First-principles data

Task: estimate the rev-vdW-DF2 result for ScAuGe (No. 186) (+1% uniaxial strain along [11-20]).
Answer: cell volume per atom 18.8 Å^3/atom
When unstrained ScAuGe (P63mc) is measured, the volume is 18.34 Å³/atom (diffraction).